Computed values

formula, symmetry, system, method, remark, result, experiment
ordered Ge0.5Si0.5O2, C2, "N_O center (site 2 of 5), 1 in 24", PBE0@PBE, -, theoretical electronic gap between occupied and empty levels 3.621 eV; net spin magnetization integrated over the cell 1 μ_B; largest local spin magnetic moment μ_spin 0.286 μ_B, -
Al2GaN3, P3m1, -, HSE06, -, theoretical maximum bandgap in the neighbourhood of the Fermi energy 4.489 eV; theoretical electronic gap between occupied and empty levels 4.489 eV, "Al2GaN3 (alloy, P63mc): band gap = 4.87 eV (film, optical transmittance and reflectance)"
ordered Sn0.5Si0.5O2, Cmmm, "(010) slab, 13.0 Å film", HSE06@PBE, -, electron affinity χ 5.5 eV, -
Ti2NbN3, I4/mmm, -, rVV10, -, average DOS within approximately ±0.2 eV of the Fermi level 0.449 states/eV per atom, -
FePd, P6_3/mmc, "(10-10) slab, 7.0 Å film", PBEsol, -, net magnetic moment μ 1.7 μ_B/atom, -
NbFeZn2, P4/mmm, "(110) surface, 3.9 Å film", PBEsol, -, avg. NN distance rNN 2.492 Å; slab thickness between the outermost nuclei 2.027 Å; shortest interatomic distance 2.411 Å, -
3R-MoSe2, R3m, "sheet, 1 layer", r2SCAN+D3(BJ), -, average electron effective mass 0.50 m_e, -
RuRh5, C2/m, "(100) slab, 11.3 Å film", PBE, doubtful: it includes the strain energy of another functional's geometry, surface formation energy 2.3 J/m2, -
TiNiSi2, P4/mmm, "Co_Ni center, 1 in 8", PBE, -, lattice parameter a 3.807 Å; lattice constant c 3.539 Å; average nearest-neighbor distance at the 12-coordinate dopant site 2.608 Å; atomic volume change ΔΩ/Ω0 -0.160 %, -
WTiO4, P2_1/c, "(001) slab, 5.0 Å film", PBE, -, avg. NN distance rNN 1.879 Å; slab thickness between the outermost nuclei 4.414 Å; shortest interatomic distance 1.767 Å, -
MoNiP, P-62m, "Pt_Ni center, 1 in 9", PBEsol, -, average DOS within approximately ±0.4 eV of the Fermi level 0.646 states/eV per atom, -
ScIn3O6, R3, "Ca_Sc center, 1 in 4", LDA, -, net spin magnetization integrated over the cell 0.975 μ_B; largest local spin magnetic moment μ_spin 0.080 μ_B, -
PtCu2, P-3m1, "(11-20) slab, 5.4 Å film", LDA (VWN), doubtful: it includes the strain energy of another functional's geometry, surface formation energy 2.2 J/m2, -
Sn4Ge7Si, P3m1, "neutral Sn vacancy (site 3 of 4), 36-atom cell, from the pure elements", MS2, doubtful: it includes the strain energy of another functional's geometry, defect formation energy 2.4 eV, -
SrNiO2, Cmcm, "(001) slab, 7.4 Å film", LDA, -, largest local spin magnetic moment μ_spin 1.212 μ_B, -
ordered GaSb0.6P0.2As0.2, P1, -, PBE, -, cell volume per atom 27 Å^3/atom, -